Simulation summary

DFT (r2SCAN) run on La2AsN (space group Imma) finished: ΔE_f = -1.44 eV per atom
DFT (r2SCAN) run on orthorhombic PdPt2Ta (space group Pmmn), ε_biax = -0.8% in the (001) plane finished: a = 4.540 Å, lattice constant b = 5.516 Å, c lattice constant = 4.903 Å, D_calc = 18.33 g/cm3, mean nearest-neighbour distance = 2.755 Å, shortest Ta–neighbor distance in the first coordination shell = 2.758 Å
HISS run on BaSrCaFeSe6 (space group P42/mmc) finished: magnetization M = 0.10 μB per atom
r2SCAN+rVV10 run on rhombohedral carbon dioxide (space group R-3c) finished: volume per atom = 13.5 Å³/atom; vs observed: CO2 (Pa-3): volume 14.82 Å³/atom (150 K, diffraction)
WC run on monoclinic CMn2 (space group C2/m), parallel (FM) spin order finished: density of states within about 0.4 eV of the Fermi energy = 1.031 states/eV per atom, spin polarization near E_F = 40.50 %, maximum site-projected spin moment = 1.761 Bohr magnetons
r2SCAN+rVV10 run on tetragonal AlIn2As3 (space group I4/mmm) finished: ΔE_f = -0.17 eV per atom
PET-MAD-S 1.6 (machine-learned potential) run on cubic InRu2Pa (space group Fm-3m), ε_biax = +0.8% in the (001) plane finished: volume per atom = 18.2 Å³/atom
GW (G0W0@PBE) run on cubic potassium antimony hexafluoride (space group Fm-3m), uniaxial [001] strain of +1.5% finished: computed band gap E_g = 10.45 eV